We ran rev-vdW-DF2 on Sn2SSe (Amm2) (-1.5% biaxial strain in the (001) plane) and found that its lattice parameter a is 4.131 Å, its b-axis lattice constant is 4.123 Å, its lattice constant c is 11.67 Å, its ρ_calc is 5.819 g cm⁻³, its mean distance to the closest neighbouring atom is 2.683 Å and its minimum distance from Se to its nearest neighbors is 2.750 Å.

When In2PSb (P-4m2, no. 115) is calculated with PBEsol, the lattice parameter a is 4.379 Å, the lattice constant c is 6.215 Å, the ρ_calc is 5.328 g cm⁻³, the mean distance to the closest neighbouring atom is 2.642 Å, the minimum distance from P to its nearest neighbors is 2.597 Å and the maximum first-shell bond length around phosphorus is 2.597 Å.

We ran PBEsol on CsCl-type ScAl (under biaxial strain of +4.5% in the (111) plane) and found that its lattice parameter a is 3.440 Å, its ρ_calc is 2.939 g cm⁻³, its mean distance to the closest neighbouring atom is 2.881 Å, its minimum distance from Sc to its nearest neighbors is 2.881 Å, its maximum first-shell bond length around scandium is 3.011 Å and its (111) out-of-plane strain is -0.533 %. As measured, unstrained ScAl (CsCl type, Pm-3m) has a = 3.45 Å (298 K).

When ScInN2 (P4/mmm, no. 123) is calculated with PBE, the lattice parameter a is 3.253 Å, the lattice constant c is 4.654 Å, the ρ_calc is 6.332 g cm⁻³ and the mean distance to the closest neighbouring atom is 2.300 Å.

When Al3AsSb2 (P3m1) (-3% biaxial strain in the (11-20) plane) is calculated with PBE, the lattice parameter a is 4.220 Å, the lattice constant c is 10.19 Å, the ρ_calc is 4.116 g cm⁻³, the mean distance to the closest neighbouring atom is 2.542 Å, the minimum distance from Sb to its nearest neighbors is 2.610 Å and the maximum first-shell bond length around antimony is 2.640 Å.

When K3Mn2O2F7 (C2/c) is calculated with PBE+U, the lattice parameter a is 5.902 Å, the b-axis lattice constant is 10.05 Å, the lattice constant c is 14.74 Å and the conventional unit cell angle β is 91.30 deg.

When Ti3PdSi4 (Pm, no. 6) (under biaxial strain of -1% in the (001) plane) is calculated with r2SCAN, the lattice parameter a is 4.890 Å, the b-axis lattice constant is 3.632 Å, the lattice constant c is 6.655 Å, the ρ_calc is 5.091 g cm⁻³, the mean distance to the closest neighbouring atom is 2.448 Å and the minimum distance from Pd to its nearest neighbors is 2.441 Å.

When NbZrSi2O8 (Amm2, no. 38) (1.5 GPa) is calculated with PBEsol, the lattice parameter a is 3.626 Å, the b-axis lattice constant is 5.915 Å, the lattice constant c is 11.92 Å, the ρ_calc is 4.785 g cm⁻³ and the mean distance to the closest neighbouring atom is 1.850 Å.

When Hf2CN (C2) (+2.25% biaxial strain in the (001) plane) is calculated with PBE, the lattice parameter a is 5.761 Å, the b-axis lattice constant is 9.978 Å, the lattice constant c is 5.586 Å, the ρ_calc is 12.66 g cm⁻³, the mean distance to the closest neighbouring atom is 2.308 Å and the minimum distance from C to its nearest neighbors is 2.300 Å.

When Ta3CN2 (Amm2, no. 38) is calculated with r2SCAN, the lattice parameter a is 2.927 Å, the b-axis lattice constant is 9.197 Å, the lattice constant c is 5.202 Å, the ρ_calc is 13.82 g cm⁻³ and the mean distance to the closest neighbouring atom is 2.094 Å.

We ran PBE on NiTi (P21/m) (-4.5% biaxial strain in the (010) plane) and found that its lattice parameter a is 2.795 Å, its b-axis lattice constant is 4.224 Å, its lattice constant c is 4.702 Å, its ρ_calc is 6.670 g cm⁻³, its mean distance to the closest neighbouring atom is 2.426 Å and its minimum distance from Ni to its nearest neighbors is 2.426 Å. In experiments on NiTi (P21/m), a = 2.904, b = 4.121, c = 4.649 Å (powder, X-ray diffraction, on the paper's own axes). In experiments on unstrained NiTi (martensite, P21/m), the density is 6.45 g/cm³ (typical value for wire).

When ErCo2BP (Cmcm, no. 63) is calculated with PBE, the lattice parameter a is 3.719 Å, the b-axis lattice constant is 10.41 Å and the lattice constant c is 6.645 Å.